Compound, Space group, Case, lab value, Method, Remark, Calculated band gap [eV]
C6H4S4, "P-1, #2", at a pressure of 0.5 GPa, -, r2SCAN+D3(BJ), -, 1.76
tungsten(IV) selenide (WSe2), "P-6m2, #187", -, "WSe2 (2H, P63/mmc): band gap = 1.2 eV", GFN1-xTB (tight binding), doubtful: it relaxed to a cell whose proportions differ from the given one's by over 8%, 1.43
AuInZr, "F-43m, #216", -, -, hybrid DFT (HSE06), -, 0.68
InAu2Sb, P4/mmm, -, -, DFT (r2SCAN), -, 0.00
Ag5Se2Cl, C2/m, "+2.4% biaxial strain in the (001) plane, other dimensions held", -, DFT (PBEsol), doubtful: it relaxed to a cell whose proportions differ from the given one's by over 8%, 0.45
Cd3HgS4, R3m, +1% biaxial strain in the (11-20) plane, -, AM05, -, 0.66
PdSb3Sc2, "P-4m2, #115", -, -, HSEsol, -, 0.00
ruthenium tetraoxide (RuO4), "C2/c, #15", (001) in-plane biaxial strain of +2%, -, DFT (LDA), -, 2.68
beta-PbO, Pbcm, "+1.6% uniaxial strain along [001], other dimensions held", "unstrained PbO (massicot, Pbcm): band gap = 2.8 eV", HSE06+D3, -, 3.06
PdTa4, "I4/m, #87", -, -, DFT (PBEsol), -, 0.00
Ge3Si13, R3m, -, -, hybrid DFT (HSE06), -, 1.11
Ni8Pt, "I4/mmm, #139", spin-paired calculation, -, DFT (r2SCAN), -, 0.00
H6LuRh, "R-3m, #166", -, -, MS0, -, 1.35
tetragonal lead(II) titanate, -, under +0.75% shear between [110] and [001], -, r2SCAN+SOC, -, 2.13
S8Se2Sn4V, "P3m1, #156", -, -, rev-vdW-DF2, -, 0.00
Cu2ZnSnS4, Ama2, -, -, MS-B86bl, -, 0.00
MgCdSe2, C2/m, -, -, hybrid DFT (HSE06), -, 1.07
CuMnO2, "P-1, #2", uniaxial strain ε = +1% along [100], -, hybrid DFT (HSE06), -, 2.04
CuFePt, "Imm2, #44", uud state, -, DFT (PBEsol), -, 0.00
germanium disulphide (GeS2), "P42/nmc, #137", "+3% [001] uniaxial strain, lateral dimensions fixed", unstrained GeS2 (amorphous): optical gap = 3.07 eV, DFT (LDA), -, 0.96
Hf3PtSb2Zr3, "P-62m, #189", (11-20) in-plane biaxial strain of +0.5%, -, DFT (r2SCAN), -, 0.00
Co6GeNi, "P-6m2, #187", (0001) in-plane biaxial strain of +0.75%, -, hybrid DFT (HSE06), -, 0.00
ferric orthophosphate (FePO4), "I41/a, #88", at a pressure of 6 GPa, -, DFT (PBEsol), -, 0.73
AuCoS2, P2/c, -, -, DFT (PBEsol), -, 0.00
Ca2N2Ni, "C2/m, #12", uniaxial strain ε = -1% along [010], -, DFT (r2SCAN), -, 0.00
O14P5Sb3, "P-1, #2", -, -, hybrid DFT (HSE06), -, 3.76
Au2Bi2O2SSe, P4mm, -, -, TASK, -, 0.64
Hg3N4W, "I-42m, #121", uniaxial strain ε = -2% along [001], -, DFT (r2SCAN), doubtful: the gap is so narrow that the bands may be crossed or inverted, 0.09
Ba6BiGaSb, "P-6, #174", -, -, r2SCAN+D3(BJ), -, 0.00
Au2IrLa4Rh3, "Cm, #8", -, -, HISS+SOC, -, 0.00
AlHfN3Nb, "P3m1, #156", -, -, DFT (PBEsol), -, 0.00
CuAl2-type dichromium boride, -, uniaxial strain ε = +1% along [001], "unstrained Cr2B (tetragonal, I4/mcm): band gap = 0 eV (metallic, no gap)", hybrid DFT (HSE06), -, 0.00